Computed values

| Compound | Space group | System | Method | Remark | Result | observed |
|---|---|---|---|---|---|---|
| Mn2RhCoGe2 | P-6m2 | - | PET-OMat-S (machine-learned potential) | - | single-crystal elastic constant C44 28.86 GPa | - |
| tetragonal CaMgNF | I-4m2 | - | PET-MAD-S 1.6 (machine-learned potential) | - | single-crystal elastic constant C44 50.12 GPa; Poisson's ratio (Hill) 0.243; v_L (polycrystal) 7.291 km s⁻¹; transverse wave speed c_T in a polycrystalline solid 4.250 km s⁻¹; Debye temperature (elastic) 591.6 K | - |
| trigonal Fe2NCl | P3m1 | - | PET-OMat-S (machine-learned potential) | - | single-crystal elastic constant C44 31.09 GPa; Poisson's ratio (Hill) 0.287; v_L (polycrystal) 4.771 km s⁻¹; transverse wave speed c_T in a polycrystalline solid 2.605 km s⁻¹; Debye temperature (elastic) 364.9 K | - |
| B2 AuMg | Pm-3m | - | PBEsol | - | single-crystal elastic constant C44 58.93 GPa; Poisson's ratio (Hill) 0.341; v_L (polycrystal) 3.610 km s⁻¹; transverse wave speed c_T in a polycrystalline solid 1.775 km s⁻¹; Debye temperature (elastic) 229.7 K | - |
| rhombohedral magnesium tin nitride MgSnN2 | R3m | - | PBEsol | - | single-crystal elastic constant C44 43.93 GPa | - |
| trigonal ordered HgS0.75Te0.25 | P3m1 | - | PBEsol | - | single-crystal elastic constant C44 10.97 GPa; Poisson's ratio (Hill) 0.381; v_L (polycrystal) 3.037 km s⁻¹; transverse wave speed c_T in a polycrystalline solid 1.330 km s⁻¹; Debye temperature (elastic) 147.8 K | - |
| wurtzite HgTe | P63mc | in the unit cell of CdTe | PBEsol | doubtful | single-crystal elastic constant C44 10.64 GPa; Poisson's ratio (Hill) 0.374; v_L (polycrystal) 2.779 km s⁻¹; transverse wave speed c_T in a polycrystalline solid 1.248 km s⁻¹; Debye temperature (elastic) 128.9 K | unstrained HgTe (F-43m): Poisson's ratio = 0.344 (isotropic average of measured elastic constants), longitudinal speed of sound = 2.76 km/s (298 K), Debye temperature = 141 K (from elastic constants, from ultrasonic elastic constants) |
| cubic hafnium nitride HfN | Fm-3m | in the unit cell of TiN | PBEsol | - | single-crystal elastic constant C44 142.2 GPa; Poisson's ratio (Hill) 0.314; v_L (polycrystal) 7.616 km s⁻¹; transverse wave speed c_T in a polycrystalline solid 3.964 km s⁻¹; Debye temperature (elastic) 627.9 K | unstrained HfN (NaCl type, Fm-3m): Debye temperature = 291 K (298 K, diffraction, X-ray Debye-Waller factors); unstrained HfN (cubic, Fm-3m): Poisson's ratio = 0.25 |
| wurtzite GaSb | P63mc | - | PET-MAD-S 1.6+D3(BJ) (machine-learned potential) | - | single-crystal elastic constant C44 26.54 GPa; Poisson's ratio (Hill) 0.246; theoretical Vickers hardness (H_v, empirical model) 4.757 GPa; v_L (polycrystal) 4.091 km s⁻¹; transverse wave speed c_T in a polycrystalline solid 2.373 km s⁻¹; Debye temperature (elastic) 256.9 K | GaSb (F-43m): Knoop hardness = 450 kgf/mm² (25 g load, orientation-dependent), longitudinal speed of sound = 4.26 km/s (298 K), transverse speed of sound = 2.52 km/s, Debye temperature = 265 K (bulk value); GaSb (sphalerite, F-43m): Poisson's ratio = 0.3 |
| CaF2-type PtAl2 | - | - | PBEsol | - | single-crystal elastic constant C44 46.68 GPa | - |
| trigonal ordered In0.5Ga0.5As | P3m1 | in the unit cell of InGaSb2 | PBE | doubtful | single-crystal elastic constant C44 19.28 GPa; Poisson's ratio (Hill) 0.023; v_L (polycrystal) 3.152 km s⁻¹; transverse wave speed c_T in a polycrystalline solid 2.203 km s⁻¹; Debye temperature (elastic) 221.4 K | - |
| rhombohedral cadmium zinc tin oxide CdZnSn2O6 | R3 | - | SevenNet-l3i5 (machine-learned potential) | - | single-crystal elastic constant C44 20.73 GPa; Poisson's ratio (Hill) 0.370; v_L (polycrystal) 5.185 km s⁻¹; transverse wave speed c_T in a polycrystalline solid 2.357 km s⁻¹; Debye temperature (elastic) 338.8 K | - |
| tetragonal Na2BaNBr | P4/mmm | in the unit cell of Na2BaNI | PET-OMat-S (machine-learned potential) | - | single-crystal elastic constant C44 16.77 GPa | - |
| tetragonal intermetallic NbIrAl2 | I-4m2 | - | MACE-MPA-0 (machine-learned potential) | - | single-crystal elastic constant C44 55.36 GPa; Poisson's ratio (Hill) 0.363; v_L (polycrystal) 5.280 km s⁻¹; transverse wave speed c_T in a polycrystalline solid 2.445 km s⁻¹; Debye temperature (elastic) 329.1 K | - |
| MgSnSeTe | P4/mmm | - | PET-MAD-S 1.6 (machine-learned potential) | - | single-crystal elastic constant C44 21.10 GPa; Poisson's ratio (Hill) 0.252; v_L (polycrystal) 4.024 km s⁻¹; transverse wave speed c_T in a polycrystalline solid 2.318 km s⁻¹; Debye temperature (elastic) 255.8 K | - |
| tetragonal ordered SnTe0.5S0.5 | P4/mmm | in the unit cell of Pb2TeS | PBE | - | single-crystal elastic constant C44 16.27 GPa; Poisson's ratio (Hill) 0.204; v_L (polycrystal) 3.489 km s⁻¹; transverse wave speed c_T in a polycrystalline solid 2.127 km s⁻¹; Debye temperature (elastic) 221.2 K | - |
| WCo | P-6m2 | - | SevenNet-0 (machine-learned potential) | - | single-crystal elastic constant C44 74.13 GPa; Poisson's ratio (Hill) 0.412; v_L (polycrystal) 5.373 km s⁻¹; transverse wave speed c_T in a polycrystalline solid 2.079 km s⁻¹; Debye temperature (elastic) 295.9 K | - |
| rhombohedral cadmium zinc gallium oxide CdZn2Ga2O6 | R3m | - | MACE-MPA-0+D3(BJ) (machine-learned potential) | - | single-crystal elastic constant C44 25.59 GPa; Poisson's ratio (Hill) 0.395; v_L (polycrystal) 5.628 km s⁻¹; transverse wave speed c_T in a polycrystalline solid 2.341 km s⁻¹; Debye temperature (elastic) 344.2 K | - |
| La2CoVO6 | P4/mmm | - | PET-OMat-S (machine-learned potential) | - | single-crystal elastic constant C44 47.21 GPa; Poisson's ratio (Hill) 0.306; v_L (polycrystal) 5.736 km s⁻¹; transverse wave speed c_T in a polycrystalline solid 3.031 km s⁻¹; Debye temperature (elastic) 440.4 K | - |
| rhombohedral MgB2TiO6 | R-3 | - | SevenNet-0 (machine-learned potential) | - | single-crystal elastic constant C44 51.05 GPa | - |
| tetragonal intermetallic Fe2Co3Ni3 | P4mm | - | EAM (force field) | - | single-crystal elastic constant C44 107.3 GPa; Poisson's ratio (Hill) 0.332; v_L (polycrystal) 5.277 km s⁻¹; transverse wave speed c_T in a polycrystalline solid 2.644 km s⁻¹; Debye temperature (elastic) 394.9 K | - |
| trigonal TiSn2S3Se3 | P3m1 | - | PET-OMat-S+D3(BJ) (machine-learned potential) | - | single-crystal elastic constant C44 10.62 GPa; Poisson's ratio (Hill) 0.276 | - |
| trigonal HgSiNP | P3m1 | - | PBE | - | single-crystal elastic constant C44 31.45 GPa | - |
| rhombohedral intermetallic Ta3Mn3Al2 | R3m | - | PET-OMat-S (machine-learned potential) | - | single-crystal elastic constant C44 61.35 GPa; Poisson's ratio (Hill) 0.344; v_L (polycrystal) 4.634 km s⁻¹; transverse wave speed c_T in a polycrystalline solid 2.257 km s⁻¹; Debye temperature (elastic) 308.7 K | - |
| rhombohedral yttrium scandium aluminum nitride YSc3Al3N7 | R3m | - | PET-OMAD-S (machine-learned potential) | - | single-crystal elastic constant C44 133.9 GPa; Poisson's ratio (Hill) 0.215; v_L (polycrystal) 9.375 km s⁻¹; transverse wave speed c_T in a polycrystalline solid 5.651 km s⁻¹; Debye temperature (elastic) 853.7 K | - |
| hexagonal lutetium indium gallium oxide LuIn2GaO6 | P-6m2 | in the unit cell of ScIn2GaO6 | MACE-MPA-0 (machine-learned potential) | - | single-crystal elastic constant C44 65.84 GPa; Poisson's ratio (Hill) 0.355; v_L (polycrystal) 5.916 km s⁻¹; transverse wave speed c_T in a polycrystalline solid 2.804 km s⁻¹; Debye temperature (elastic) 403.4 K | - |
| trigonal ordered AlAs0.5Sb0.5 | P3m1 | - | MACE-MPA-0 (machine-learned potential) | - | single-crystal elastic constant C44 25.85 GPa | - |
| trigonal AlBNP | P3m1 | - | MACE-MPA-0 (machine-learned potential) | - | single-crystal elastic constant C44 56.43 GPa; Poisson's ratio (Hill) 0.261; v_L (polycrystal) 8.746 km s⁻¹; transverse wave speed c_T in a polycrystalline solid 4.972 km s⁻¹; Debye temperature (elastic) 724.1 K | - |
| purple plague (AuAl2) | Fm-3m | in the unit cell of AuGa2 | optB88-vdW | - | single-crystal elastic constant C44 42.88 GPa; Poisson's ratio (Hill) 0.286; v_L (polycrystal) 3.998 km s⁻¹; transverse wave speed c_T in a polycrystalline solid 2.190 km s⁻¹; Debye temperature (elastic) 267.9 K | unstrained AuAl2 (CaF2 type, Fm-3m): Debye temperature = 297 K (calorimetric, from 1.4-4.2 K heat capacity, low-temperature calorimetry) |
| tetragonal intermetallic TaMoCo6 | P4/mmm | - | EAM (force field) | - | single-crystal elastic constant C44 109.0 GPa; Poisson's ratio (Hill) 0.363; v_L (polycrystal) 4.914 km s⁻¹; transverse wave speed c_T in a polycrystalline solid 2.277 km s⁻¹; Debye temperature (elastic) 331.1 K | - |
| NaSr2CBr | P4mm | - | PET-MAD-S 1.6 (machine-learned potential) | - | single-crystal elastic constant C44 6.19 GPa | - |
| trigonal Hg2Zn2S3Se | P3m1 | - | PBEsol | - | single-crystal elastic constant C44 18.60 GPa; Poisson's ratio (Hill) 0.352; v_L (polycrystal) 3.768 km s⁻¹; transverse wave speed c_T in a polycrystalline solid 1.801 km s⁻¹; Debye temperature (elastic) 211.9 K | - |